A 2D sheet of BiSbSeTe2 was studied in DFT (PBE), where its mean in-plane Young's modulus of the sheet equals 54.23 N/m.
AlB5N3P3 in No. 8 ((001)-plane biaxial strain: -1.6%) was studied in PBE+D3(BJ), where its longest distance from B to its first shell of neighbours equals 1.878 Å and its strain normal to the (001) plane equals 0.806 %.
modified-fluorite RuO2 was studied in rVV10, where its density of states within about 0.4 eV of the Fermi level equals 0.622 states/eV per atom.
Within PET-OMat-S (machine-learned potential), GaGeN2 in P63/mmc is found to have an elastic constant C44 of 50.78 GPa.
Ag4I3Cl in Pm-3m was studied in PET-MAD-S 1.6+D3(BJ) (machine-learned potential), where its shear modulus (Hill average) equals 12.11 GPa, its Young's modulus (Hill average) equals 33.09 GPa, its elastic constant C11 equals 66.14 GPa, its elastic constant C12 equals 28.86 GPa, its elastic constant C44 equals 9.01 GPa and its Poisson's ratio (Hill average) equals 0.366.
GaB2P3 in I-4m2 was studied in DFT (PBEsol), where its formation energy equals -0.26 eV per atom.
Within DFT (PBEsol), GeBiSbTe4 in No. 160 ((0001)-plane biaxial strain: +2%) is found to have a strain normal to the (0001) plane of -2.291 %.
As measured, unstrained Cu2CoSnSe4 (I-42m) has a volume of 22.72 Å³/atom (diffraction). Cu2CoSnSe4 (copper cobalt tin selenide) in No. 42 ([001] axis strained uniaxially by +3%) was studied in MACE-MPA-0 (machine-learned potential), where its volume equals 23.1 Å³ per atom.
Within DFT (PBEsol), ordered Ge0.1Si0.9 in No. 160 is found to have an electron effective mass of 0.26 electron masses.
Within PBE+D3(BJ), intermetallic LiIn2 in No. 164 is found to have a volume of 21.9 Å³ per atom.
In2GaPAs2 in No. 44 was studied in vdW-DF-C09, where its volume equals 25.9 Å³ per atom.
Within HSE06 hybrid DFT, PbZrO3 in P4mm is found to have a calculated band gap of 3.22 eV.
Experimentally, MgTiO3 (R-3) has a bulk modulus of 161 GPa (single crystal, high-pressure single-crystal X-ray diffraction). Within MACE-MPA-0 (machine-learned potential), MgTiO3 in R-3 (on the lattice of MgSiO3) is found to have a bulk modulus of 302 GPa.
SnMoSe4 (tin molybdenum selenide) in No. 11 was studied in PBE+D3(BJ), where its density of states within about 0.4 eV of the Fermi level equals 0.356 states/eV per atom.
Within HSE06@PBE, Ge3N4 in No. 159 ((11-20)-plane biaxial strain: +3%) is found to have a calculated smallest direct gap of 3.332 eV.
In the lab, Se (P3121) shows a = 4.364, c = 4.959 Å (trigonal (A8)). trigonal Se in No. 152 was studied in DFT (PBE) (remark: doubtful), where its lattice constant a equals 4.502 Å.